Computed values

the lanthanum nickel aluminum germanide La2NiAl4Ge2 (I4/mmm, tetragonal) ((100) in-plane biaxial strain of +2.4%) was studied in PBEsol, where its density of states within about 0.2 eV of the Fermi level equals 0.510 states/eV per atom, its energy relative to the unstrained cell equals 11.27 meV/atom and its mean in-plane stress, positive in tension equals 3.741 GPa.
SnGe11Si2 (R3m, rhombohedral) (external pressure of 6 GPa) was studied in r2SCAN, where its change in volume equals -6.804 %.
Rb3ClBr2 (P-3m1, trigonal) was studied in G0W0+BSE, where its binding energy of the lowest direct exciton equals 0.978 eV, its energy of the lowest bright exciton equals 6.481 eV and its refractive index at 589 nm with excitons equals 1.604.
Within HSE06, YGeTaO6 (P-31c, trigonal) is found to have a formation energy of -2.83 eV per atom.
the silver selenide Ag2Se (P-3m1, trigonal) was studied in optPBE-vdW, where its density of states within about 0.2 eV of the Fermi level equals 0.260 states/eV per atom, its elastic constant C11 equals 90.09 GPa, its elastic constant C12 equals 52.75 GPa, its elastic constant C13 equals 45.18 GPa, its elastic constant C33 equals 54.08 GPa and its elastic constant C44 equals 8.93 GPa.
the lead cadmium tin telluride Pb2CdSnTe4 (R3m, rhombohedral) (external pressure of 0.5 GPa) was studied in HSE06, where its volume equals 31.8 Å³ per atom.
the Ti-Pd-Ag compound TiPd2Ag4 (C2/m, monoclinic) (uniaxially strained by -1% along [010]) was studied in EAM (force field) (remark: doubtful: it relaxed to a cell whose proportions differ from the given one's by over 8%), where its energy relative to the unstrained cell equals 0.241 meV/atom and its uniaxial stress, positive in tension equals -0.459 GPa.
Within TPSS, Ge2TiSiO8 (Pmmm, orthorhombic) is found to have a hole mass (harmonic mean over directions) of 1.512 m_e.
Within PBEsol, CoIr2Zn (P4mm) (remark: without LO-TO splitting) is found to have a highest zone-center phonon frequency of 252 cm⁻¹.
Within PET-OMAD-S (machine-learned potential), rock-salt ScN ((110) in-plane biaxial strain of +1.5%) is found to have an energy relative to the unstrained cell of 7.029 meV/atom and a mean in-plane stress, positive in tension of 6.748 GPa.
the lead cadmium selenide PbCdSe2 (P3m1, trigonal) (external pressure of 4 GPa) was studied in TM, where its hole mass (harmonic mean over directions) equals 0.833 m_e.
the magnesium tantalum nitride Mg2TaN3 (C2/c, monoclinic) (uniaxially strained by -0.75% along [010]) was studied in mBEEF, where its volume equals 12.1 Å³ per atom.
the Ta-W compound TaW7 (C2/m, monoclinic) was studied in r2SCAN, where its volume equals 16.1 Å³ per atom.
Within PBEsol, the scandium tin oxide Sc3SnO2 (P63/mmc, hexagonal) is found to have a density of states within about 0.4 eV of the Fermi level of 0.488 states/eV per atom.
the Fe-Ni-Pd compound Fe2Ni3Pd4 (C2/m, monoclinic) was studied in PBEsol, where its volume equals 12.6 Å³ per atom.
Within CHGNet 0.3.0 (machine-learned potential), NbW6Al (P4/mmm) (+1.6% biaxial strain in the (001) plane) is found to have an energy relative to the unstrained cell of 3.346 meV/atom and a mean in-plane stress, positive in tension of 2.049 GPa.
Within r2SCAN, the lanthanum palladium germanide La3Pd2Ge4 (C2/m, monoclinic) (uniaxially strained by +1% along [010]) is found to have a volume of 23.3 Å³ per atom.
Within r2SCAN, the U-Co-Ga compound UCoGa5 (P4/mmm, tetragonal) ((001) in-plane biaxial strain of +1%) is found to have a strain normal to the (001) plane of -0.680 %.
Within v2-sregTM, SrFe2Se4 (I4/m) is found to have a net magnetic moment of 0.58 μB per atom.
TiNi3 (Fm-3m) was studied in LDA, where its volume equals 11.1 Å³ per atom. Experimentally, TiNi3 (P63/mmc) has a volume of 11.67 Å³/atom (diffraction).
the Mo-Ru-Rh-Al compound MoRu2RhAl2 (P4mm, tetragonal) was studied in PET-OMat-S (machine-learned potential), where its formation energy equals -0.52 eV per atom.
Within PBEsol+DMFT, the Nb-Pt-In compound NbPtIn (P-62m, hexagonal) is found to have a largest lasting moment of a d shell in the paramagnet of 0.211 μB, a largest instantaneous moment of a d shell of 1.774 μB and a mass enhancement of the quasiparticles of 1.132.
Within GFN1-xTB (tight binding), SiSn (I-4) (+0.8% biaxial strain in the (001) plane) is found to have an energy relative to the unstrained cell of 0.703 meV/atom and a mean in-plane stress, positive in tension of 0.530 GPa.
Mg3Y3PtAuAl (P-6, hexagonal) was studied in WC (remark: doubtful), where its density of states within about 0.2 eV of the Fermi level equals 0.821 states/eV per atom.